| Formula | Symmetry | Case | expt. | Method | Remark | ω_max(Γ) [cm-1] |
|---|---|---|---|---|---|---|
| HT-CoLiO2 | - | at 10 gigapascals | CoLiO2 (rhombohedral layered, R-3m) at ambient pressure: highest zone-centre phonon 595 cm⁻¹ (Raman spectroscopy) | DFT-PBEsol | without LO-TO splitting | 617 |
| antiperovskite BPbSc3 | - | - | - | DFT-PBEsol | without LO-TO splitting | 485 |
| B2 AuMg | Pm-3m | uniaxially strained by -1.6% along [001] | - | DFT-PBEsol | without LO-TO splitting | 206 |
| GaN2Sc | R-3m | - | - | DFT-PBEsol | without LO-TO splitting | 660 |
| NiAs-type AsTi | - | - | - | PET-OMAD-S (machine-learned potential) | without LO-TO splitting | 280 |
| Mo3Ta | Cmmm | - | - | DFT-PBEsol | without LO-TO splitting | 258 |
| inverse perovskite CInTi3 | - | - | - | DFT (LDA) | without LO-TO splitting | 677 |
| CuAu-ordered AlGaN2 | - | - | - | DFT-PBEsol | without LO-TO splitting | 687 |
| RhGa3 | Pm-3m | - | - | DFT-PBEsol | without LO-TO splitting | 193 |
| C2NTaTi2 | P-3m1 | - | - | DFT-r2SCAN | without LO-TO splitting | 661 |
| Al3CuNi | P3m1 | - | - | EAM (force field) | without LO-TO splitting | 308 |
| AlB2-type VB2 | P6/mmm | - | - | PET-OMAD-S (machine-learned potential) | without LO-TO splitting | 932 |
| rock-salt ZrC | Fm-3m | at 6 GPa | ZrC (Fm-3m) at ambient pressure: zone-centre TO phonon 13 THz, or 434 cm⁻¹ (zone-centre optical mode, TO and LO not distinguished) | DFT-PBE | without LO-TO splitting | 441 |
| cubic AlAs | - | (110) plane strained biaxially by +0.75% | unstrained AlAs (zinc blende, F-43m): highest zone-centre phonon 363 cm⁻¹ (Raman) | GFN1-xTB (tight binding) | without LO-TO splitting | 333 |
| AsCa2Cl | R-3m | - | - | PBEsol+D3 | without LO-TO splitting | 248 |
| Ge5Sn | I-4m2 | - | - | PET-OMAD-S (machine-learned potential) | without LO-TO splitting | 267 |
| TaW2Mo | Pmmm | - | - | EAM (force field) | without LO-TO splitting | 241 |
| BGaP2 | P-4m2 | - | - | DFT-PBEsol | without LO-TO splitting | 675 |
| A15 Mo3Si | Pm-3n | - | - | DFT-PBEsol | without LO-TO splitting | 339 |
| rock-salt BaTe | - | - | - | DFT-PBEsol | without LO-TO splitting | 96 |
| tetragonal C2La | - | at 12 gigapascals | - | DFT-r2SCAN | without LO-TO splitting | 1721 |
| MoAg | Pmma | - | - | DFT-PBEsol | without LO-TO splitting | 207 |
| hexagonal B2Nb | - | uniaxially strained by -1% along [11-20] | - | DFT-PBEsol | without LO-TO splitting | 833 |
| NaCl-type AsSc | - | at 5 gigapascals | - | PET-OMAD-S (machine-learned potential) | without LO-TO splitting | 263 |